First-principles data

GGA-PBEsol gives Al2 Be1 P4 Si1 in I-42m a theoretical smallest direct gap of 1.167 eV. Experimentally, LiZnAs (F-43m) has a band gap of 1.51 eV. MVS gives half-Heusler LiZnAs in F-43m a theoretical smallest direct gap of 2.389 eV. LDA predicts that ordered SrSe$_{0.25}$S$_{0.5}$Te$_{0.25}$ in Pmmm has a theoretical smallest direct gap of 1.914 eV. HLE16 gives Al2 As3 Ga1 in P3m1 a theoretical smallest direct gap of 1.474 eV. GGA-PBEsol predicts that Ag1 Cs1 Rb1 Sb1 in Ama2 has a theoretical smallest direct gap of 1.226 eV. When unstrained Li3TaO4 (alloy, Fm-3m) is measured, the smallest direct gap is 4.95 eV (diffuse reflectance). mBJ predicts that lithium orthotantalate in C2/m (-2% biaxial strain in the (001) plane) has a theoretical smallest direct gap of 3.764 eV. TASK gives Cd1 Hg3 S5 Sn1 in R3m a theoretical smallest direct gap of 0.871 eV. HSE predicts that O6 Pb1 Sn1 Ti2 in Amm2 (+1.2% biaxial strain in the (001) plane) has a theoretical smallest direct gap of 2.397 eV. LDA gives low-pressure magnesium boron nitride a theoretical smallest direct gap of 1.419 eV. LDA predicts that ordered Cd$_{0.5}$Hg$_{0.25}$Zn$_{0.25}$Se in P-4m2 (remark: doubtful: the gap is so narrow that the bands may be crossed or inverted) has a theoretical smallest direct gap of 0.028 eV. r²SCAN predicts that Ge1 K1 P1 in P3m1 has a theoretical smallest direct gap of 1.123 eV. HSE predicts that dipotassium diselenide in Immm has a theoretical smallest direct gap of 2.272 eV. N12-SX predicts that In2TaNbO8 in P2 has a theoretical smallest direct gap of 5.307 eV. HSE gives ordered CsBr$_{0.75}$I$_{0.25}$ in Cmmm (on the lattice of Fr4Br3I) a theoretical smallest direct gap of 4.874 eV. r2SCAN+rVV10 predicts that rhombohedral bismuth ferrite (+2% biaxial strain in the (10-10) plane, other dimensions held) has a theoretical smallest direct gap of 1.958 eV. PBEsol+D3(BJ) predicts that ordered InGaS$_{2.5}$Se$_{0.5}$ in C2 (-3% uniaxial strain along [100]) (remark: doubtful: the gap is so narrow that the bands may be crossed or inverted) has a theoretical smallest direct gap of 0.173 eV. PBE0@PBE predicts that K1 La1 Se2 in R-3m (on the lattice of RbLaSe2) has a theoretical smallest direct gap of 4.242 eV. r2SCAN50 predicts that F6 Sb1 Sc1 in C2/m has a theoretical smallest direct gap of 8.793 eV. HSE predicts that ordered TiPtGe$_{0.5}$Sn$_{0.5}$ in R3m has a theoretical smallest direct gap of 1.765 eV. DD-RSH-CAM predicts that AlB2N3 in Imm2 (+1% biaxial strain in the (010) plane) has a theoretical smallest direct gap of 5.723 eV. HISS gives Ge1 N4 Sc2 Zn1 in I-4 (+0.8% biaxial strain in the (110) plane) a theoretical smallest direct gap of 4.697 eV. r²SCAN gives Ge2 O8 Ta1 Y1 in I-4m2 a theoretical smallest direct gap of 4.428 eV. M05-2X gives ordered In$_{0.2}$Al$_{0.8}$P in R3m (+1% biaxial strain in the (0001) plane, other dimensions held) a theoretical smallest direct gap of 4.920 eV. HSE predicts that Al5 As1 N1 P3 in R3m (on the lattice of Ga5NP3As) has a theoretical smallest direct gap of 0.730 eV.